compound, symmetry, case, functional, remark, ω_max(Γ) [1/cm], expt.
Ga2AlP2As, Imm2, -, PBEsol, without LO-TO splitting, 428, -
CdS, "P4₂/mnm, No. 136", -3.6% uniaxial deformation along [110], PBEsol, without LO-TO splitting, 314, "CdS (F-43m): highest zone-centre phonon = 246 cm⁻¹ (film, 4.1 nm, 100 K, in situ resonant Raman)"
LaS₄Sc₃, "Pm3̄m, No. 221", -1.5% biaxial strain parallel to (001), MACE-MPA-0 (machine-learned potential), without LO-TO splitting, 369, -
Mg3Cu3S4Te2, P3m1, -, PBEsol, without LO-TO splitting, 400, -
AgCu₄Ti, "F4̄3m, No. 216", shear strain of +1.5% between the [001] and [110] directions, PET-OMat-S (machine-learned potential), without LO-TO splitting, 350, -
NiP₂, "Pnnm, No. 58", -, PET-OMAD-S (machine-learned potential), without LO-TO splitting, 444, -
Rb2PtSe2, Immm, -, HSE06, without LO-TO splitting, 220, -
Hg₃Mg₃S₅Te, "P3m1, No. 156", -, PBEsol, without LO-TO splitting, 367, -
TaPt, Pmma, -, HSE06, without LO-TO splitting, 180, -
Cs₂MoO₂S₂, "C2/c, No. 15", -1.2% biaxial strain parallel to (001), PBEsol, without LO-TO splitting, 871, -
C₃Hf₄N, "Cmmm, No. 65", -, PBEsol, without LO-TO splitting, 700, -
C₄SiTaZr₂, "P3m1, No. 156", at 4.5 GPa, r2SCAN, without LO-TO splitting, 815, -